DFT results

According to rev-vdW-DF2, CH4N2Se (No. 129) (pressure: 2 GPa) has a computed minimum direct energy gap of 3.539 eV.
According to DD-RSH-CAM, Al5 Sb3 Te3 (No. 25) (+1.5% equibiaxial strain in (001)) has a computed minimum direct energy gap of 1.497 eV.
At the HSE06 level, Pb4 Se3 Te3 Zn2 (No. 12) (pressure: 1.5 GPa) shows a computed minimum direct energy gap of 1.137 eV.
According to AM05, Na2 Se4 Si1 Zn1 (No. 82) (pressure: 6 GPa) has a computed minimum direct energy gap of 2.253 eV.
At the GLLB-SC level, Al6Se5S (P3m1) (+3% biaxial strain in the (0001) plane) shows a computed minimum direct energy gap of 3.072 eV.
According to GW (G0W0 from HSE06), InAl4PSb4 (I-4) (at 0.5 GPa) has a computed minimum direct energy gap of 2.154 eV.
At the HSE06+D3(BJ) level, C2 F2 O4 Xe1 (No. 12) (pressure: 1.5 GPa) shows a computed minimum direct energy gap of 5.398 eV.
According to DD-RSH-CAM, Cs1 I2 K1 O6 (No. 6) (-0.75% equibiaxial strain in (001)) has a computed minimum direct energy gap of 5.640 eV.
According to vdW-DF3-opt2, Cl1 Cs1 Ge1 O6 (No. 149) has a computed minimum direct energy gap of 1.843 eV.
At the evGW0@r2SCAN level, ZnHgSSe (P3m1) (-1.5% biaxial strain in the (10-10) plane) shows a computed minimum direct energy gap of 1.216 eV.
In the lab, unstrained ScCuO2 (3-layer polytype, R-3m) shows an optical gap of 3.88 eV (powder, UV-vis absorption spectra). At the PBEsol level, delafossite ScCuO2 (No. 166) (+4.5% equibiaxial strain in (0001)) shows a computed minimum direct energy gap of 2.232 eV.
According to M06-2X, CsSnBr3 (P4/mbm) has a computed minimum direct energy gap of 3.399 eV.
At the CAM-B3LYP+SOC level, SnHg3S4 (P-43m) (-1% biaxial strain in the (001) plane) shows a computed minimum direct energy gap of 4.099 eV.
In the lab, B1 P1 (F-43m) shows a smallest direct gap of 4.25 eV (film, photo- and electroreflectance). According to HSE06, B1 P1 (No. 194) (+0.75% equibiaxial strain in (0001)) has a computed minimum direct energy gap of 1.357 eV and a mh* (harmonic average over directions) of 0.379 m_e.
At the SG4 level, C4 Se6 (No. 14) (pressure: 1 GPa) shows a computed minimum direct energy gap of 1.037 eV.
At the PBEsol+D3 level, Hg4 Mg1 Se7 Zn2 (No. 44) (remark: doubtful: the gap is so narrow that the bands may be crossed or inverted) shows a computed minimum direct energy gap of 0.023 eV.
At the PBEsol level, Cd1 K1 Sn1 Te4 Tl1 (No. 23) shows a computed minimum direct energy gap of 1.001 eV.
According to LDA, Cd1 Mg1 S4 Zn2 (No. 121) (+2.25% equibiaxial strain in (001)) has a computed minimum direct energy gap of 1.659 eV.
At the PBEsol level, As3 Ga7 P2 Sb2 (No. 8) (pressure: 1 GPa) shows a computed minimum direct energy gap of 0.191 eV.
According to HSE06, Pb2Zn3S5 (R3m) (at 3 GPa) has a computed minimum direct energy gap of 1.631 eV.
At the HSE06 level, AlSe (I4/mmm) (on the lattice of InSe) shows a computed minimum direct energy gap of 1.145 eV.
According to HSE06+D3(BJ), S4 Se1 Te3 W4 (No. 8) (uniaxially strained by -1.6% along [010]) has a computed minimum direct energy gap of 0.585 eV.
According to GW (G0W0 from r2SCAN), Al1 Nb1 O4 (No. 63) has a computed minimum direct energy gap of 5.880 eV.
When unstrained AgGaS2 (I-42d) is measured, the band gap is 2.73 eV. According to HSE06, tetragonal AgGaS2 (+2.4% equibiaxial strain in (100)) has a computed minimum direct energy gap of 2.206 eV, a mh* (harmonic average over directions) of 0.564 m_e and a median energy of optical transitions of 6.901 eV.